Calculated properties

tetragonal CsPbBr3 (-3% uniaxial strain along [100]) was studied in HSE06, where its calculated lowest direct bandgap equals 2.487 eV, its energy relative to the unstrained structure equals 1.869 meV/atom and its σ_uniaxial (tensile > 0) equals -0.411 GPa. Within GFN1-xTB (tight binding), TiMoS2Se2 in P3m1, No. 156 (+1.5% uniaxial strain along [11-20]) (remark: doubtful: it relaxed to a cell whose proportions differ from the given one's by over 8%) is found to have a calculated lowest direct bandgap of 0.421 eV. C46H26Br6N8O12 in P-1, No. 2 (at 3 GPa) was studied in r2SCAN0, where its calculated lowest direct bandgap equals 3.017 eV. Within DD-r2SCANH, cubic Ba2BiTaO6 in Fm-3m is found to have a calculated lowest direct bandgap of 4.197 eV. Experimentally, Ba2BiTaO6 (R-3) has a band gap of 3.2 eV (film, 40 nm, optical absorption). Na2H4InO4F in P4/nmm, No. 129 was studied in DD-RSH-CAM, where its calculated lowest direct bandgap equals 8.536 eV. C6H6N2O2Te in P-1, No. 2 (+1% biaxial strain in the (001) plane) was studied in DD-r2SCANH, where its calculated lowest direct bandgap equals 4.287 eV. Within M08-HX, Sr2NbN3 in C2/c, No. 15 (+2% biaxial strain in the (001) plane) is found to have a calculated lowest direct bandgap of 5.745 eV. Within optB88-vdW, Na2HgSnSSe3 in Cm is found to have a calculated lowest direct bandgap of 0.507 eV. Within HSE06, Ge4RuP4 in P1, No. 1 (-2.25% uniaxial strain along [100], other dimensions held) is found to have a calculated lowest direct bandgap of 1.883 eV, an energy relative to the unstrained structure of 5.983 meV/atom and a σ_uniaxial (tensile > 0) of -4.723 GPa. Within vdW-DF2, R-Nb2O5 (-1% biaxial strain in the (010) plane) is found to have a calculated lowest direct bandgap of 2.894 eV. As measured, unstrained Nb2O5 (orthorhombic T-phase, Pbam) has a band gap of 3.42 eV (powder, UV-vis spectroscopy). Within HSE06, BeHgSiSe4 in I-4 (on the lattice of BeHgGeSe4) is found to have a calculated lowest direct bandgap of 2.141 eV. C5H10N2Te2 in C2/c, No. 15 was studied in r2SCAN+D4, where its calculated lowest direct bandgap equals 1.635 eV. Within r2SCAN, Sc2Ge2S7 in C2/m, No. 12 is found to have a calculated lowest direct bandgap of 1.319 eV. Within HSE06+D3(BJ), C8H6O4 in P-1, No. 2 (at 1 GPa) is found to have a calculated lowest direct bandgap of 3.730 eV. Within r2SCAN, Lu3ScO6 in R-3, No. 148 is found to have a calculated lowest direct bandgap of 4.754 eV. Within HSE06, Sc2C2N4O in C2/c, No. 15 is found to have a calculated lowest direct bandgap of 4.302 eV. Within PBEsol, LiLuH4 in I4_1/a, No. 88 is found to have a calculated lowest direct bandgap of 2.629 eV. Ca4SnSiO8 in Cmmm was studied in WC, where its calculated lowest direct bandgap equals 3.635 eV. calcium ferrite-type CaAl2O4 in Pnma (-3% biaxial strain in the (001) plane) was studied in r2SCANh, where its calculated lowest direct bandgap equals 6.178 eV. TlPtPO6 in P312, No. 149 (on the lattice of TlPtAsO6) was studied in TPSS (remark: doubtful: the gap is so narrow that the bands may be crossed or inverted), where its calculated lowest direct bandgap equals 0.504 eV. chalcopyrite AgAlSe2 (+1% biaxial strain in the (001) plane, other dimensions held) was studied in PBEsol, where its calculated lowest direct bandgap equals 1.000 eV. In the lab, unstrained AgAlSe2 (chalcopyrite, I-42d) shows a band gap of 2.55 eV. Ba2Al2O5 in Immm was studied in HSE06, where its calculated lowest direct bandgap equals 3.863 eV. Within ωB97X, ZrSn3S7Se in R3m, No. 160 is found to have a calculated lowest direct bandgap of 5.891 eV. Within HSE06+D3(BJ), PH3 in Ama2, No. 40 is found to have a calculated lowest direct bandgap of 5.610 eV.